PBE run on CsCl-type MnHg (Pm-3m) (remark: not the ground state) finished: mean density of states in a window of roughly ±0.2 eV centred on E_F = 0.845 states/eV per atom, Fermi-surface average of v_F = 4.104 10⁵ m/s, spin polarization P close to the Fermi level = -62.21 %, largest local magnetic moment (spin contribution) = 3.777 μ_B; vs experiment: ordered moment 3.7 μB (powder, for Mn, neutron diffraction)
TPSS run on MgZnO₂ (P4/mmm) finished: reciprocal of the direction-averaged inverse hole effective mass = 0.750 m_0
PBEsol run on Ag2GaAlS4 (I-4), +1.6% biaxial strain in the (001) plane finished: unit-cell edge length a = 5.731 Å, cell parameter along the c axis = 10.22 Å, ρ_calc = 4.361 g cm⁻³, average distance from each atom to its closest neighbor = 2.335 Å, minimum first-shell distance around Ag = 2.520 Å, longest Ag bond length in the first coordination shell = 2.523 Å
mBJ run on Bi2AlFeO6 (R3) (remark: not the ground state) finished: largest local magnetic moment (spin contribution) = 4.121 μ_B
PBEsol run on SnSi₅ (P3m1) finished: C44 = 43.72 GPa, Hill-averaged Poisson ratio = 0.254, Vickers hardness H_V from an empirical formula = 7.010 GPa, speed of sound (longitudinal, polycrystalline) = 6.602 km/s, aggregate shear-wave velocity V_S = 3.789 km/s, Debye temperature from elastic wave velocities = 446.0 K
WC run on Sr₃LaTa₃O₁₂ (R3m) finished: computed direct gap E_g,dir = 3.225 eV
MACE-MPA-0 (machine-learned potential) run on NaLaPb₂O₆ (P4/mmm) finished: Voigt–Reuss–Hill shear modulus = 49.93 GPa, Young's modulus E in the Hill approximation = 131.5 GPa, C11 = 218.0 GPa, C12 = 61.29 GPa, C13 = 75.64 GPa, C33 = 218.3 GPa
LDA run on Li2HgSi2O6 (R-3) (remark: doubtful) finished: reciprocal of the direction-averaged inverse hole effective mass = 2.622 m_0
PBEsol run on Ga₃AlO₆ (Cm), under biaxial strain of -0.5% in the (010) plane finished: atomic volume = 10 A^3/atom
LDA run on SnSi3C4 (Amm2) finished: conduction-band effective mass = 0.29 m_0
PBEsol+D3 run on CaCd2As2 (P-3m1), -1.5% biaxial strain in the (0001) plane finished: reciprocal of the direction-averaged inverse hole effective mass = 0.094 m_0, strain energy E_s = 4.324 meV per atom, average in-plane normal stress (+ tensile, − compressive) = -2.093 GPa
LDA run on half-Heusler NiMnSb finished: atomic volume = 16 A^3/atom; vs experiment: volume 17.35 Å³/atom (diffraction)